Calculated properties

With DFT-PBE, we obtain for Ba1 O3 Re1 (space group P63mc, #186) ((0001)-plane biaxial strain: +1%) a D(E) averaged from about 0.2 eV below to about 0.2 eV above EF of 0.481 states/eV per atom.

Calculations on RhPtAl2 (space group P4/mmm) with DFT-PBEsol yield a D(E) averaged from about 0.2 eV below to about 0.2 eV above EF of 0.412 states/eV per atom and a Fermi-surface average of vF of 5.800 10⁵ m/s.

Calculations on Hg1 S2 Zn1 (space group P3m1, #156) ((0001)-plane biaxial strain: -2.4%) with DFT-r2SCAN yield a computed band gap Eg of 0.9 eV.

Calculations on Ba2 O6 Ti1 Zr1 (space group P4mm, #99) ((110)-plane biaxial strain: -3%) with GW (G0W0 from PBE) yield a computed minimum direct band gap of 4.195 eV.

With DFT (LDA), we obtain for Cd1 Mg2 S4 Zn1 (space group P4/mmm, #123) (remark: doubtful) a D(E) averaged from about 0.2 eV below to about 0.2 eV above EF of 0.067 states/eV per atom.

Calculations on Bi2 K1 O4 Rb1 (space group C2, #5) with DFT-PBE yield a V/N of 22 Å^3/atom.

With DFT-r2SCAN, we obtain for Sr2NiAlO5 (space group Ima2) a largest atomic spin magnetic moment of 1.250 μ_B.

Calculations on In1 K1 Se2 (space group I-42d, #122) ((001)-plane biaxial strain: +1%) with HSE06@PBE yield a computed band gap Eg of 2.0 eV. Experiment gives In1 K1 Se2 (C2/c) an optical gap of 2.71 eV (at an unstated temperature, from a Tauc plot of absorption, on a film).

With DFT-PBE, we obtain for Sr2RuNbO6 (space group I4/m) (-3% uniaxial strain along [110]) a D(E) averaged from about 0.2 eV below to about 0.2 eV above EF of 0.306 states/eV per atom, a spin polarisation near the Fermi level of -84.34 % and a largest atomic spin magnetic moment of 0.795 μ_B.

With PET-OMat-S (machine-learned potential), we obtain for MgGeP2 (magnesium germanium phosphide) (space group I-42d, #122) a V/N of 23 Å^3/atom.

With PBE+SOC, we obtain for Cu3 Ga1 Ni3 Ta1 (space group Pmmm, #47) (uniaxially strained by -1.6% along [100]) a D(E) averaged from about 0.2 eV below to about 0.2 eV above EF of 1.026 states/eV per atom.

Calculations on Mg1 O2 Zn1 (space group Cm, #8) (ordered, space group Cm, 44% unlike pairs) with SevenNet-0 (machine-learned potential) yield a ΔEf of -2.1 eV per atom.